Computed values

| crystal | space group | system | method | remark | result | lab value |
|---|---|---|---|---|---|---|
| In2GaAlO6 | Cm | -3% uniaxial strain along [010] | PBEsol | - | lattice constant a 12.29 Å; lattice constant b 3.033 Å; lattice constant c 6.417 Å; density 6.107 g/cm³; mean distance to the nearest neighbour 1.924 Å; shortest distance from In to its first shell of neighbours 1.992 Å | - |
| CdHgSTe | P-4m2, No. 115 | - | MACE-MPA-0 (machine-learned potential) | - | lowest optical phonon at the zone centre (negative if imaginary) 18.83 cm⁻¹ | - |
| Al6PAs5 | Pm, No. 6 | (001) biaxial strain, ε∥ = -4.5%, ε⊥ = 0 | r2SCAN | - | electron effective mass 0.29 m_e | - |
| GaLaSrO4 | I4mm, No. 107 | under biaxial strain of +0.5% in the (110) plane | PET-OMat-S (machine-learned potential) | - | energy relative to the unstrained cell 0.554 meV/atom; mean in-plane stress, positive in tension 1.265 GPa | - |
| TiO2 | Pnma, No. 62 | under biaxial strain of -3% in the (001) plane | GFN1-xTB (tight binding) | doubtful: it relaxed to a cell whose proportions differ from the given one's by over 8% | computed band gap 2.45 eV | unstrained TiO2 (phase not stated): band gap 3.0 eV (298 K) |
| InHF2 | P4/mmm, No. 123 | - | PBE | - | formation energy -1.57 eV/atom | - |
| SnGe2Si2 | R3m, No. 160 | under biaxial strain of -2.4% in the (0001) plane | WC | - | density of states within about 0.2 eV of the Fermi level 0.212 states/eV per atom | - |
| β-Si3N4 | P63/m | started as P63 | r2SCAN | - | mean electronic relative permittivity 4.038 | electronic permittivity 4 |
| InSe | - | 2D form | PBEsol | - | electron affinity 4.32 eV | - |
| Zn5CdTe6 | C222, No. 21 | - | MACE-MPA-0 (machine-learned potential) | - | bulk modulus 52 GPa | - |
| NbVO4 | P-42_1m, No. 113 | - | PW91 | - | density of states within about 0.4 eV of the Fermi level 0.343 states/eV per atom; spin polarisation near the Fermi level 85.74 %; largest spin moment on one atom 1.612 μB | - |
| MgSiO3 | C2/m, No. 12 | uniaxially strained by +2.25% along [010] | PBEsol | - | electron effective mass 0.42 m_e | - |